Simulation summary

With DFT (r2SCAN), we obtain for Co₃Zn₂ (P4/mmm) an atomic volume of 11.8 A^3/atom.
Calculations on HfTiCu3 (P4mm) with DFT (PBEsol) yield an atomic volume of 14.3 A^3/atom.
With DFT (PBEsol), we obtain for C15 CaNi₂ (Fd3̄m) an atomic volume of 14.7 A^3/atom.
With PET-OMat-S+D3(BJ) (machine-learned potential), we obtain for ordered MgSb₀.₅As₁.₅ (Cmc2₁) an atomic volume of 27.2 A^3/atom.
Calculations on BiPb2TaO6 (I4/m) with DFT (PBEsol) yield an atomic volume of 14.8 A^3/atom.
With DFT (r2SCAN), we obtain for K₂Al₂S₃Te (C2) an atomic volume of 28.0 A^3/atom.
Calculations on C₆H₅FN₂ (P1̄) (pressure: 3 GPa) with r2SCAN+D3(BJ) yield an atomic volume of 8.6 A^3/atom.
Calculations on HfPtS₄ (P1) (pressure: 3 GPa) with r2SCAN+D3(BJ) yield an atomic volume of 19.3 A^3/atom.
With DFT (PBEsol), we obtain for ordered Mo₀.₅W₀.₅N (P6̄m2) (pressure: 5 GPa) an atomic volume of 9.9 A^3/atom.
With r2SCAN+D3(BJ), we obtain for C₄H₃BrN₂ (P2₁/c) (pressure: 6 GPa) an atomic volume of 9.6 A^3/atom. In the lab, C4H3BrN2 (P21/c) at ambient pressure shows a volume of 12.61 Å³/atom (193 K, diffraction).
With PET-MAD-S 1.6 (machine-learned potential), we obtain for SrPbSn₂O₆ (I4̄2m) (under biaxial strain of -1.5% in the (100) plane) an atomic volume of 13.1 A^3/atom.
Calculations on VCo₇ (P6̄m2) with SevenNet-l3i5 (machine-learned potential) yield an atomic volume of 10.8 A^3/atom.